r2SCAN+rVV10 predicts that trigonal SnTe2 (tin telluride) [P-3m1] has a formation energy per atom of -0.14 eV/atom.

r2SCAN meta-GGA predicts that HgGeTeO6 [P312] has a formation energy per atom of -1.17 eV/atom.

r2SCAN+rVV10 predicts that BiSbTe2S [R3m] has a formation energy per atom of -0.26 eV/atom.

r2SCAN meta-GGA predicts that cubic ZnCr5Se8 (zinc chromium selenide) [F-43m] has a formation energy per atom of -0.82 eV/atom.

r2SCAN+rVV10 predicts that tetragonal CuAu2AsTe4 [I-42m] has a formation energy per atom of 0.06 eV/atom.

r2SCAN meta-GGA predicts that PrCu4Al [Cmmm] has a formation energy per atom of -0.29 eV/atom.

r2SCAN+rVV10 predicts that rhombohedral SnP3 (tin phosphide) [R-3m] has a formation energy per atom of -0.04 eV/atom.

r2SCAN meta-GGA predicts that Ti2AlN [Cmcm] (no spin) has a formation energy per atom of -1.22 eV/atom.

r2SCAN+rVV10 gives rhombohedral Ga7Te10 (gallium telluride) [R32] a formation energy per atom of -0.39 eV/atom. As measured, it has a formation enthalpy of -958 kJ/mol (relying on a tabulated enthalpy of Ga₂Te₃, at 298 K, by the electromotive force method).

r2SCAN meta-GGA predicts that tetragonal YBiV2O8 (yttrium bismuth vanadium oxide) [I-4m2] has a formation energy per atom of -2.70 eV/atom.

r2SCAN meta-GGA gives triclinic CaGeO3 [P-1] a formation energy per atom of -2.52 eV/atom. In experiments on it, the formation enthalpy is -1280 kJ/mol (298 K, thermochemical tables).

r2SCAN+rVV10 gives monoclinic BaPd2S4 (barium palladium sulfide) [P2_1/m] a formation energy per atom of -1.01 eV/atom.

r2SCAN+rVV10 predicts that HgCd4O5 [I4/m] has a formation energy per atom of -1.11 eV/atom.

r2SCAN meta-GGA gives AlZr4Se8 [F-43m] a formation energy per atom of -1.45 eV/atom.

r2SCAN meta-GGA gives trigonal InAlN2 (indium aluminum nitride) [P3m1] a formation energy per atom of -0.74 eV/atom.

r2SCAN+U predicts that orthorhombic MnFeGaO4 (manganese iron gallium oxide) [Imma] has a formation energy per atom of -1.95 eV/atom.